DFT results

| Formula | Symmetry | Case | Functional | Remark | Result | lab value |
|---|---|---|---|---|---|---|
| MgZnO2 | P-4m2 | -1.5% biaxial strain in the (001) plane | HSE06@PBE | - | calculated smallest direct gap 3.607 eV | MgZnO2 (alloy, P63mc): band gap 4.5 eV (film) |
| HfSiC$_2$ | R3m, No. 160 | +0.5% [1$\bar{1}$00] uniaxial strain | HSE06@PBE | - | calculated smallest direct gap 2.117 eV | - |
| ordered Sc$_{0.4}$Ga$_{0.2}$Al$_{0.4}$N | C2/m, No. 12 | lattice fixed to that of Sc$_2$InAl$_2$N$_5$ | DFT-PBE | - | average nearest-neighbour interatomic distance 2.110 angstrom; ⟨d⟩ from the Ga site to its 6 NNs 2.216 angstrom | - |
| WC-type NbN | P$\bar{6}$m2, No. 187 | (10$\bar{1}$0) biaxial strain, ε = -1.2% | DFT-PBEsol | - | calculated band gap 0.00 eV | unstrained NbN (δ, cubic, Fm-3m): band gap 0 eV (a metal, no gap) |
| MoWS4 | P-6m2 | - | PBE+D3(BJ) | - | formation energy -0.98 eV atom⁻¹ | - |
| B2 CoAl | Pm$\bar{3}$m, No. 221 | lattice fixed to that of CoFe | r²SCAN+rVV10 | - | C12 140.7 GPa; C44 160.4 GPa; highest spin moment of any atom 0.145 μB; VRH Poisson's ratio 0.244; polycrystalline longitudinal elastic wave velocity v$_l$ 7.374 km/s; transverse wave speed c$_T$ in a polycrystalline solid 4.288 km/s | - |
| InGa3P2As2 | Amm2 | - | DFT (r2SCAN) | - | calculated smallest direct gap 1.112 eV | - |
| chalcopyrite ZnSnP$_2$ | - | (100) biaxial strain, ε = +1.6% | DFT-PBEsol | - | calculated smallest direct gap 0.623 eV | ZnSnP2 (chalcopyrite, I-42d): band gap 1.45 eV (300 K, direct, undoped) |
| Ni$_3$Pd | Pm$\bar{3}$m, No. 221 | lattice fixed to that of PdPt$_3$ | WC | - | net magnetization 0.66 μB/atom | unstrained Ni0.75Pd0.25 (alloy, Fm-3m): saturation moment per atom 0.59 μB |
| Cu2SnGeO6 | R3 | - | MACE-MPA-0 (machine-learned potential) | - | K$_0$ 176 GPa | - |
| demicheleite-(Cl) (BiSCl) | - | (001) biaxial strain, ε = +1% | SevenNet-0+D3(BJ) (machine-learned potential) | - | strain-induced change in total energy 0.425 meV atom⁻¹; average of the two in-plane principal stresses (tension taken as positive) 0.267 GPa | - |
| Zn$_3$S$_2$Se | Cm, No. 8 | -1.6% [100] uniaxial strain | PET-MAD-S 1.6 (machine-learned potential) | - | mean atomic volume 20.5 A^3/atom | - |
| TaNbC2 | C2/m | C2/m order | DFT-PBE | doubtful: it includes the strain energy of another functional's geometry | energy relative to the ordered Cm structure -0.237 meV atom⁻¹ | - |
| WNb | Pm$\bar{3}$m, No. 221 | at 4 GPa | DFT-PBE | without LO-TO splitting | highest Γ-point phonon frequency 235 cm-1 | - |
| Zn$_3$Ga$_2$O$_6$ | R3m, No. 160 | (0001) biaxial strain, ε = +2% | DFT-PBE | - | cell length a 3.304 angstrom; c 41.48 angstrom; calculated density 5.483 g/cm³; average nearest-neighbour interatomic distance 1.995 angstrom; shortest center-to-vertex distance in the Ga coordination polyhedron 1.908 angstrom; longest Ga–X distance (X = first-shell neighbor) 2.129 angstrom | - |
| SrYIr$_4$C$_4$ | F222, No. 22 | at 4 GPa | PET-MAD-S 1.6 (machine-learned potential) | - | mean atomic volume 14.1 A^3/atom | - |
| ScPS$_4$ | I$\bar{4}$, No. 82 | - | DFT (r2SCAN) | - | hole conductivity effective mass (directional harmonic mean) 1.614 mₑ | - |
| Si$_9$C | Imm2, No. 44 | - | DFT-PBEsol | - | longest C–X distance (X = first-shell neighbor) 2.084 angstrom | - |
| KCuH$_3$ | I4/mcm, No. 140 | +2.4% [110] uniaxial strain | DFT (r2SCAN) | doubtful: the cells may differ in a second way, such as a distortion that only some of them made, so their differences needn't come from the stated change; without LO-TO splitting | highest Γ-point phonon frequency 1653 cm-1 | - |
| GeBi3SbS7 | P3m1 | -1% biaxial strain in the (0001) plane | DFT (LDA) | - | calculated band gap 0.19 eV | - |
| Sn$_3$S$_5$Se | P3m1, No. 156 | (0001) biaxial strain, ε = -1.5% | r²SCAN+D3(BJ) | - | calculated smallest direct gap 1.536 eV | - |
| Fe$_2$Sb$_3$O$_7$ | Cmc2$_1$, No. 36 | - | DFT (r2SCAN) | - | highest spin moment of any atom 3.770 μB | - |
| ZrSeTe | - | sheet | hybrid DFT (HSE06) | doubtful | CBM depth below vacuum 5.01 eV | - |
| Li$_2$Fe$_2$CS | P4mm, No. 99 | - | MACE-MPA-0 (machine-learned potential) | - | minimum optical phonon frequency ω$_{min}$ at the Γ point (imaginary modes negative) 192.2 cm-1 | - |
| Ba2OTe | P3m1 | at 3 GPa | PBEsol+D3 | - | calculated smallest direct gap 0.861 eV | Ba2OTe (P4/nmm) at ambient pressure: optical gap 3.0 eV (approximate value) |
| α-WO$_3$ | P4/nmm, No. 129 | - | DFT (LDA) | - | relative energy E$_{rel}$ (reference: P$\bar{4}$21m structure) 4.10 meV atom⁻¹ | - |
| La$_2$CuVS$_6$ | Fm$\bar{3}$m, No. 225 | - | DFT-PBEsol | - | formation energy -1.20 eV atom⁻¹ | - |
| ordered Cd$_{0.25}$Zn$_{0.75}$S$_{0.5}$Se$_{0.5}$ | P3m1, No. 156 | - | DFT (r2SCAN) | - | mean atomic volume 22.5 A^3/atom | - |
| Sc$_2$Fe$_2$N$_3$Cl$_3$ | P$\bar{6}$m2, No. 187 | - | HSEsol | not the ground state | net magnetization 0.76 μB/atom | - |
| ordered Sn$_{0.25}$Si$_{0.75}$C | P$\bar{4}$3m, No. 215 | -1% [111] uniaxial strain | DFT-PBEsol | - | minimum optical phonon frequency ω$_{min}$ at the Γ point (imaginary modes negative) 217.3 cm-1 | - |
| Cu$_2$HgSiS$_4$ | I$\bar{4}$, No. 82 | - | DFT-PBE | - | hole conductivity effective mass (directional harmonic mean) 0.334 mₑ | - |
| NiPt | R-3m | - | DFT-PBEsol | - | net magnetization 0.49 μB/atom | Ni0.5Pt0.5 (alloy, Fm-3m): saturation moment per atom 0.22 μB (average moment per atom) |